Simulation summary

Within EAM (force field), Ni₅Al intermetallic in P4/mmm (remark: doubtful: it relaxed to a cell whose proportions differ from the given one's by over 8%) is found to have a volume of 12 Å³ per atom. LaAlRu2O6 in R3 was studied in DFT (PBEsol), where its formation energy equals -1.9 eV per atom. TaCo₅ intermetallic in C2/m was studied in PET-OMat-S (machine-learned potential), where its volume equals 12 Å³ per atom. Within SCAN0, SrGa₂P₂ (strontium gallium phosphide) in P6₃/mmc (on the lattice of SrAl2P2) is found to have an onset of strong absorption (10 per μm) of 3.208 eV, a reflectance at 589 nm of 29.45 %, a refractive index at 589 nm of 3.373, an extinction coefficient at 589 nm of 0.058, a refractive index at 193 nm of 1.761 and an extinction coefficient at 193 nm of 2.488. Within r2SCAN meta-GGA, YIr2Si2 in P4/nmm (+2.4% uniaxial strain along [001]) is found to have a calculated band gap of 0.0 eV. In experiments on unstrained YIr2Si2 (P4/nmm), the band gap is 0 eV (a metal, no gap). Within r2SCAN meta-GGA, CrTi₃C₂N₂ in P6̄m2 (on the lattice of CrMo3C2N2) is found to have a density of states within about 0.2 eV of the Fermi level of 0.672 states/eV per atom. Within DFT (PBEsol), Y3SiN in Pm-3m (remark: doubtful: two programs disagree under PBEsol) is found to have a volume of 20 Å³ per atom. Within r2SCAN+D3(BJ), TaB2F8 in C2/m is found to have a formation energy of -2.5 eV per atom. TaNbInSi (tantalum niobium indium silicide) in P3̄m1 was studied in r2SCAN meta-GGA, where its bulk modulus equals 128 GPa. Within MACE-MPA-0 (machine-learned potential), Ti₃Co₂NiSi₃ (titanium cobalt nickel silicide) in P3m1 is found to have a formation energy of -0.4 eV per atom. Within rSCAN, PbZnTe₂ (lead zinc telluride) in R3m (-1% biaxial strain in the (0001) plane) is found to have a calculated smallest direct gap of 1.144 eV. zinc telluride in P6₃/mmc (at 4 GPa) was studied in r2SCAN meta-GGA, where its volume equals 27 Å³ per atom. When ZnTe (F-43m) at ambient pressure is measured, the volume is 28.22 Å³/atom (diffraction).